- Mn<sub>3</sub>Cr<sub>2</sub>Si<sub>3</sub>O<sub>12</sub> (Ia-3d): r2SCAN+U mean atomic volume 10.2 A^3/atom; vs experiment: volume 10.22 Å³/atom (diffraction)
- GaTaO<sub>4</sub> (Pbcn): HSEsol mean atomic volume 10.3 A^3/atom